Simulation summary

N₂NbTa (P6̄); DFT-PBEsol; V/N 11.2 Å3/atom
CuAlCl2Br2 (Cm), +1% uniaxial strain along [010]; PET-OMat-S+D3(BJ) (machine-learned potential); strain energy per atom 0.483 meV/atom; uniaxial tensile stress (negative in compression) 0.662 GPa
AlN₅Sc₄ (R3̄m), strained +5.4% in shear between [112̄0] and [0001]; DFT-PBE (remark: doubtful: so small a gap may close between the k-points); computed bandgap energy 0.03 eV
C₄CrMoW₂ (Pmm2), ordered, space group Pmm2, 44% unlike pairs; DFT-PBEsol; density of states within about 0.4 eV of the Fermi energy 0.240 states/eV per atom
AlCdGaTe₄ (I4̄); DFT (r2SCAN); density 5.175 g/cm^3; ⟨dNN⟩ 2.666 Å; a-axis lattice constant 6.231 Å; length of lattice vector c 11.89 Å; Ga-site bond length averaged over the 4 nearest neighbours 2.646 Å
In₂NSb (P4̄m2); HSE03+SOC; computed bandgap energy 0.00 eV
C₆Si₅Ti (P3m1); DFT-PBE (remark: doubtful: it includes the strain energy of another functional's geometry); formation energy -0.22 eV atom⁻¹
Hf₂S₃Se₃Sn, atomically thin sheet, both in-plane lattice constants changed by +1.5%; DFT-PBE; electron affinity 5.57 eV
fcc Ti; DFT-PBE; density of states within about 0.2 eV of the Fermi energy 1.735 states/eV per atom; average Fermi velocity 3.348 10⁵ m/s; G_Hill 36.74 GPa; Hill Young's modulus EH 98.96 GPa; elastic stiffness coefficient c11 132.4 GPa; elastic stiffness coefficient c12 95.09 GPa [expt.: Ti (P63/mmc): shear modulus = 46 GPa (ultrasonic pulse-echo), Young's modulus = 110 GPa (approximate)]
CsCl-type AuMg; PET-OMat-S (machine-learned potential) (remark: without LO-TO splitting); ω_max(Γ) 188 cm⁻¹
EuNi10P2 (P4/nmm); PBE+U; V/N 12.0 Å3/atom
GeMoO₆Sr (P312); HSE03; computed min. direct gap 3.046 eV
In₄SSe₃ (P3m1); PBE+D3(BJ); V/N 28.4 Å3/atom
Al₂CaS₄, atomically thin sheet; DFT-PBEsol; electron affinity 3.69 eV
Al₂As₃In₅P₄ (R3m); DFT-PBE; V/N 26.0 Å3/atom
Nb₂Pd₃Se₈ (Pbam), ε_[100] = -2.4%, uniaxial; PET-OMat-S+D3(BJ) (machine-learned potential); V/N 21.4 Å3/atom
Bi-II; SCAN (remark: doubtful); V/N 33.0 Å3/atom [expt.: Bi (R-3m): volume = 34.99 Å³/atom (4 K, diffraction)]
GaAlNP (Pmm2), -0.5% biaxial strain in the (001) plane; DFT-PBE (remark: doubtful); density of states within about 0.2 eV of the Fermi energy 0.042 states/eV per atom
Co₄NbW (F4̄3m); DFT-PBEsol; net magnetic moment μ 0.18 μB per atom
Cl₄PbSn, atomically thin sheet, uniaxial strain of +2% parallel to the shortest primitive vector; DFT-PBEsol; IP 6.62 eV
CN₂NbTi₂ (Imm2); DFT-PBE; density of states within about 0.2 eV of the Fermi energy 0.379 states/eV per atom
Ag₆CTe (P6̄m2); PET-OMAD-S (machine-learned potential); V/N 18.5 Å3/atom
CaCsHfNbO₆ (F4̄3m); DFT (LDA); V/N 13.3 Å3/atom
GeNb₂Si₇Ti₆ (Pmmm), at 6 GPa; PET-MAD-S 1.6 (machine-learned potential); V/N 14.3 Å3/atom